Computed values

With rev-vdW-DF2, we obtain for FeNbS4 (space group P-6m2) (+1.5% biaxial strain in the (0001) plane) an average volume per atom of 18.0 A^3/atom.
With PBE+D3(BJ), we obtain for β-tin-type indium(III) antimonide (+0.8% isotropic strain within the (001) plane) (remark: doubtful) a strain energy per atom of 1.346 meV atom⁻¹.
Calculations on elemental silver (Ag) (space group R-3m) (-1.5% [1-100] uniaxial strain) with PBEsol yield a N(E) within ~0.2 eV of E_F of 0.274 states/eV per atom, an avg. Fermi velocity v_F of 13.22 10⁵ m/s and a tension-positive uniaxial stress of -1.900 GPa.
With LDA, we obtain for the lithium carbide LiC (space group Immm) (under biaxial strain of -2.25% in the (100) plane, other dimensions fixed) an electron band mass of 0.53 m₀.
Calculations on wurtzite cadmium(II) sulfide with MACE-MPA-0 (machine-learned potential) yield an average volume per atom of 26.3 A^3/atom. When it is measured, the volume is 25.12 Å³/atom (diffraction).
With CHGNet 0.3.0+D3(BJ) (machine-learned potential), we obtain for zinc-blende GaSb (space group F-43m) an average volume per atom of 28.3 A^3/atom.
With GW (G₀W₀@PBE), we obtain for Ga2AlBN4 (space group Pm) (-3% isotropic strain within the (001) plane) a theoretical smallest direct gap of 3.356 eV.
With PBEsol, we obtain for ordered Sc0.25In0.75N (space group Cm) (under biaxial strain of +2.4% in the (001) plane, other dimensions fixed) a ⟨d_NN⟩ of 2.157 angstrom, a minimum first-shell coordination distance d_min of Sc of 2.128 angstrom and a longest Sc–X distance (X = first-shell neighbor) of 2.136 angstrom.
Calculations on La3Si2N3O4 (space group Immm) with PBE0 yield a theoretical electronic band gap of 2.87 eV.
Calculations on CaPt2Al9 intermetallic (space group P6/mmm) (-1% isotropic strain within the (0001) plane) with PBEsol (remark: doubtful) yield a N(E) within ~0.4 eV of E_F of 0.305 states/eV per atom.
With PBE, we obtain for CoNi2Cu intermetallic (space group P-6m2) (in the CoAg2Cu lattice) a magnetic moment per atom of 0.81 Bohr magnetons per atom.
Calculations on a free-standing 2D crystal of BiSbSeTe2 (ε_biax = -1.5% in plane) with PBE (remark: doubtful) yield an ionization potential of 5.14 eV.
Calculations on Ru3Co2NiAl6 (space group Cmmm) with TPSS yield a N(E) within ~0.4 eV of E_F of 0.550 states/eV per atom.
With GW (G₀W₀@LDA), we obtain for 3C-silicon carbide (space group F-43m) (+1.5% isotropic strain within the (001) plane) a theoretical smallest direct gap of 5.633 eV. In experiments on unstrained SiC (cubic, F-43m), the smallest direct gap is 6.0 eV (300 K).
With LAK, we obtain for PtTl4 intermetallic (space group Im-3m) (at a pressure of 4 GPa) an average volume per atom of 30.8 A^3/atom.
With PBE+U, we obtain for the iron vanadium chromium oxide FeVCrO4 (space group Imma) a formation energy per atom of -2.22 eV atom⁻¹.